Computed values

- CdSbSe3 in C2/m, on the lattice of CdSbTe3: PBE+D3(BJ) calculated smallest direct gap 0.472 eV
- layered LiNbO$_2$, at 1.5 GPa: mBJ calculated smallest direct gap 1.897 eV
- hexagonal Ge$_2$Sb$_2$Te$_5$ in P$\bar{3}$m1, +0.5% uniaxial strain along [1-100]: PBE0@PBE calculated smallest direct gap 1.017 eV [experiment: unstrained Ge2Sb2Te5 (hexagonal, P-3m1): optical gap 0.5 eV]
- alpha-Bi$_2$O$_3$, -1.5% biaxial strain in the (010) plane: DFT (r2SCAN) calculated smallest direct gap 2.879 eV [experiment: unstrained Bi2O3 (β, tetragonal, P-421c): band gap 2.58 eV]
- Sn$_2$HfSiO$_8$ in R3m: HSE06@PBE calculated smallest direct gap 4.718 eV
- SnSi$_{11}$ in Cm: DFT (LDA) calculated smallest direct gap 0.360 eV
- MgAl$_2$HfO$_6$ in R32: DFT (r2SCAN) calculated smallest direct gap 4.364 eV
- MgGa$_2$S$_2$Se$_2$ in C2: DFT (PBEsol) calculated smallest direct gap 2.216 eV
- ordered Ga$_{0.25}$Al$_{0.75}$N in P$\bar{4}$3m, -2% biaxial strain in the (001) plane: WC calculated smallest direct gap 3.204 eV [experiment: Ga0.25Al0.75N (alloy, wurtzite, P63mc): band gap 5.25 eV (film, 300 K, deep-UV photoluminescence)]
- ordered Sn$_{0.5}$Ge$_{0.5}$O$_2$ in P$\bar{3}$m1, +2% biaxial strain in the (0001) plane, other dimensions held: rVV10 (remark: doubtful) calculated smallest direct gap 0.991 eV
- Hf2SnGeO8 in Immm, -2.4% biaxial strain in the (001) plane: r²SCAN+rVV10 calculated smallest direct gap 3.075 eV
- Ta3NbO10 in Pmm2: DFT (PBEsol) calculated smallest direct gap 2.345 eV
- NaNbO$_3$ in Amm2, -1% uniaxial strain along [010]: HSE06@PBE calculated smallest direct gap 4.818 eV [experiment: unstrained NaNbO3 (Pbcm): smallest direct gap 4.45 eV (295 K, spectroscopic ellipsometry)]
- rock-salt InN: DFT (r2SCAN) calculated smallest direct gap 1.299 eV [experiment: InN (P63mc): band gap 0.7 eV (300 K, direct)]
- ordered Cd$_{0.5}$Zn$_{0.5}$Se in P$\bar{4}$m2: HSE06@PBE calculated smallest direct gap 1.543 eV [experiment: Cd0.5Zn0.5Se (alloy, F-43m): band gap 2.1 eV (experimental value quoted from Adachi's 2009 compilation)]
- GeSi$_5$ in Imm2, at 4 GPa: DFT (LDA) calculated smallest direct gap 0.918 eV
- Mg$_3$PAs in Cmme, -3% biaxial strain in the (100) plane: GW (G0W0@PBE) calculated smallest direct gap 1.450 eV
- CdPSe$_3$, 2D sheet, +4% biaxial strain in its plane: HSE06@PBE calculated smallest direct gap 2.269 eV
- HfZrO4 in Pc, +1% uniaxial strain along [010]: DFT (PBE) calculated smallest direct gap 4.176 eV
- Sn$_2$ZrS$_6$ in P$\bar{3}$m1: LDA (VWN) calculated smallest direct gap 1.436 eV
- MgCd2ZnO4 in P3m1, -1.5% biaxial strain in the (11-20) plane: HSE06@PBE calculated smallest direct gap 1.768 eV
- CuPt-ordered In$_{0.5}$Ga$_{0.5}$As, -0.5% biaxial strain in the (0001) plane: LAK calculated smallest direct gap 0.268 eV [experiment: unstrained In0.5Ga0.5As (alloy, F-43m): band gap 0.75 eV]
- ordered GaTe$_{0.25}$Se$_{0.5}$S$_{0.25}$ in P3m1: GW (G0W0@PBE) calculated smallest direct gap 1.389 eV
- β-Li$_3$Sb: DFT (PBEsol) calculated smallest direct gap 2.452 eV [experiment: Li3Sb (Fm-3m): smallest direct gap 3.1 eV (film, optical)]